{"compound": "Ni₂GeSb", "space_group": "#187", "method": "PBEsol+DMFT", "largest local d moment surviving at long times in the paramagnet [μB]": 0.056, "maximum short-time (τ = 0) d-shell moment [μB]": 0.975, "quasiparticle mass enhancement": 1.218}
{"compound": "Ca2SnSe2S", "space_group": "Imm2", "method": "GGA-PBEsol", "remark": "doubtful", "mean electronic dielectric constant ε∞": 10.38, "static refractive index n(0) averaged over directions": 3.222}
{"compound": "Zr₃SSeTe₄", "space_group": "#156", "system": "(0001)-plane biaxial strain: +2%, cell clamped out of plane", "method": "HSE03+SOC", "calculated bandgap energy [eV]": 0.00}
{"compound": "Sc₂ZnSiO₆", "space_group": "#146", "method": "rigid-ion Morse (force field)", "lowest optical-branch frequency at the BZ center (negative for an imaginary mode) [cm^-1]": 147.1}
{"compound": "Li2TiN2", "space_group": "P-3m1", "method": "GGA-PBEsol", "volume [Å^3/atom]": 8.7}
{"compound": "LiBa₄AgC₂O₁₀", "space_group": "#121", "method": "GGA-PBEsol", "remark": "doubtful", "mh* (harmonic average over directions) [m_0]": 1.922}
{"compound": "1T-PdSe2", "space_group": "P-3m1", "system": "+2% uniaxial strain along [0001]", "method": "MACE-MPA-0 (machine-learned potential)", "volume [Å^3/atom]": 20.7, "measured": "unstrained PdSe2 (Pbca): volume 21.20 Å³/atom (diffraction)"}
{"compound": "Cs3KH4O4", "space_group": "P1", "method": "GGA-PBEsol", "remark": "doubtful", "mh* (harmonic average over directions) [m_0]": 2.220}
{"compound": "Ga₂Al₅As₄Sb₃", "space_group": "#160", "method": "GGA-PBEsol", "volume [Å^3/atom]": 25.4}
{"compound": "Cu3Au-type HfPt₃", "method": "rSCAN", "volume [Å^3/atom]": 16.1, "measured": "HfPt3 (P63/mmc): volume 15.83 Å³/atom (diffraction)"}
{"compound": "LiAu intermetallic", "space_group": "#123", "system": "3/3 superlattice", "method": "r²SCAN", "calculated density [g/cc]": 10.04, "average nearest-neighbor distance [Å]": 2.617, "cell length a [Å]": 3.430, "lattice parameter c [Å]": 8.599, "mean Li–neighbor distance (8 nearest neighbors) [Å]": 2.795, "mean Au–neighbor distance (8 nearest neighbors) [Å]": 2.768}
{"compound": "Ca₃BSbO₃", "space_group": "#194", "method": "r²SCAN", "volume [Å^3/atom]": 18.2}
{"compound": "VGe2", "space_group": "I4/mmm", "method": "HSE", "ΔEf [eV atom⁻¹]": -0.13}
{"compound": "Mg₂Ga₂S₃Te₂", "space_group": "#164", "method": "rev-vdW-DF2", "B0 [GPa]": 36}
{"compound": "beryllium zinc tin nitride (BeZnSn₂N₄)", "space_group": "#82", "method": "M06-SX", "calculated lowest direct band-gap energy E_dir [eV]": 2.067}
{"compound": "Ti₃Pt₃Ge₂Si", "space_group": "#156", "method": "PET-OMat-S (machine-learned potential)", "elastic tensor component C44 [GPa]": 52.62, "polycrystalline Poisson's ratio ν (Hill average)": 0.334, "longitudinal sound velocity vl (polycrystalline) [km s⁻¹]": 5.022, "transverse sound velocity vt of the polycrystalline aggregate [km s⁻¹]": 2.510, "Debye temperature from elastic constants [K]": 322.1}
{"compound": "potassium sodium gold phosphide (KNa₂Au₃P₂)", "space_group": "#166", "system": "strained +1.5% in shear between [11̄00] and [0001]", "method": "HSE", "remark": "without LO-TO splitting", "top zone-centre optical mode [cm^-1]": 360}
{"compound": "Al₅N₂P₃", "space_group": "#160", "system": "uniaxial [112̄0] strain of -2.4%", "method": "BEEF-vdW", "lowest optical-branch frequency at the BZ center (negative for an imaginary mode) [cm^-1]": 77.43}
{"compound": "barium beryllium nitride (Ba₂BeN₂)", "space_group": "#139", "system": "uniaxial [100] strain of -1.5%", "method": "revTPSS", "strain energy Es [meV per atom]": 1.251, "uniaxial tensile stress (negative in compression) [GPa]": -1.275}
{"compound": "ordered Sc₀.₂₅Ga₀.₂₅Al₀.₅N", "space_group": "#25", "method": "vdW-DF2", "Hill shear modulus [GPa]": 83.21, "aggregate Young's modulus Y (VRH) [GPa]": 212.0, "polycrystalline Poisson's ratio ν (Hill average)": 0.274, "longitudinal sound velocity vl (polycrystalline) [km s⁻¹]": 8.408, "transverse sound velocity vt of the polycrystalline aggregate [km s⁻¹]": 4.693}
{"compound": "cesium palladium platinum selenide (Cs₂PdPt₂Se₄)", "space_group": "#69", "method": "LDA", "calculated bandgap energy [eV]": 0.76}
{"compound": "ilmenite-type LiNbO₃", "method": "r²SCAN", "remark": "without LO-TO splitting", "top zone-centre optical mode [cm^-1]": 790, "measured": "highest zone-centre phonon 738 cm⁻¹ (powder, Raman scattering)"}
{"compound": "Cd3ZnS2Te2", "space_group": "P3m1", "method": "GGA-PBEsol", "Hill shear modulus [GPa]": 16.41, "aggregate Young's modulus Y (VRH) [GPa]": 44.48, "elastic tensor component C11 [GPa]": 74.51, "elastic tensor component C12 [GPa]": 41.30, "elastic tensor component C13 [GPa]": 35.29, "elastic tensor component C33 [GPa]": 90.38}
{"compound": "CoMo₃ intermetallic", "space_group": "#71", "system": "uniaxial [001] strain of +0.5%", "method": "r²SCAN", "calculated bandgap energy [eV]": 0.00}